Simulation summary

According to r2SCAN+rVV10, In3AsSe3 (space group R3m) has a density of 5.46 g/cm³, an energy above competing phases of 1 meV/atom and a cohesive energy of 3.31 eV/atom. According to r2SCAN, the (010) surface of ThIr (space group Cmcm) has a surface energy of 1.1 J/m². According to r2SCAN, GdCo4B (space group P6/mmm) has a formation energy of -0.2 eV per atom. According to r2SCAN+D3, As2Te2S (space group R-3m) (orbitals: As S Te) has an exfoliation energy of 22.0 meV/Å², a share of As s at the top of a free layer's filled states of 17 %, a share of As p at the top of a free layer's filled states of 3 %, a share of S s at the top of a free layer's filled states of 0.00 %, a share of S p at the top of a free layer's filled states of 29 % and a share of Te s at the top of a free layer's filled states of 0.00 %. According to r2SCAN, the (010) surface of Cu2CdGeTe3Se (space group Cm) (remark: on (010), next to Cu) has a barrier to splitting adsorbed H2 in r2SCAN of 0.66 eV, a barrier to splitting gaseous H2 in r2SCAN of 0.587 eV and a transition-state energy for splitting H2 in r2SCAN of 0.59 eV. At the r2SCAN level, a (001)-oriented Na2BaTa2O7 surface (space group I4/mmm) shows an ionization energy of 5.4 eV. According to r2SCAN+rVV10, the (100) surface of CaMg(AsO4)F (space group C2/c) has an ionization energy of 7.3 eV. According to r2SCAN+U, a (001)-oriented Mg9V10O24 surface (space group P-1) has an adsorption energy of H on an anion of -0.50 eV. At the r2SCAN level, double perovskite Sr2YNbO6 shows a volume of 14 Å³ per atom. When Sr2YNbO6 (P21/c) is measured, the volume is 14.05 Å³/atom (293 K, diffraction). At the r2SCAN level, a (100)-oriented Na2CdSnS4 surface (space group I-4) shows an ionization energy of 6.1 eV. At the r2SCAN+rVV10 level, K3In4Bi4 (space group Immm) shows a shear modulus of 6 GPa and a Young's modulus of 18 GPa. According to r2SCAN, a (20-21)-oriented BaMg2N2 surface (space group P-3m1) has a surface energy of 0.6 J/m². According to r2SCAN, a (001)-oriented BiSc6Se3 surface (space group P21/m) has a surface energy of 0.9 J/m². According to r2SCAN, CuAu-ordered InGaP2 (space group P-4m2) has an electronic permittivity by r2SCAN of 9.57. At the r2SCAN level, the (011) surface of MgAl2S4 (space group Imma) shows a surface energy of 0.5 J/m². According to r2SCAN, a (11-20)-oriented Cs4BaI6 surface (space group R-3c) has a surface energy of 0.1 J/m². At the r2SCAN level, a (211)-oriented CuAl2-type Mn2B surface (remark: on (211)) shows a barrier to splitting gaseous H2O in r2SCAN of 0.00 eV. At the HSE06 level, SrCaO2 (space group R-3m) shows a magnetic moment of 0.0 μB per atom. At the HSE06 with spin-orbit coupling where it matters, at 300 K level, BaSiN2 (space group Cmce) shows a density-of-states mass of the electrons in HSE06 of 2.35 mₑ. According to r2SCAN, Sc2RuGa8 (space group P4/mmm) has a density of 6.71 g/cm³, an energy above competing phases of 11 meV/atom, a cohesive energy of 3.86 eV/atom and a states at Fermi level of 0.27 per eV per atom. At the r2SCAN level, a (0001)-oriented YPt3Al2 surface (space group P63/mmc) shows an adsorption energy of F by r2SCAN of -3.022 eV. At the r2SCAN level, Ba3GeO5 (space group P4/ncc) shows an electronic permittivity by r2SCAN of 3.65. At the r2SCAN+rVV10 level, Tl2TiS3 (space group C2/c) shows a volume of 26 Å³ per atom. According to r2SCAN+rVV10, Bi10Te3 (space group R-3m) has a magnetic moment of 0.0 μB per atom.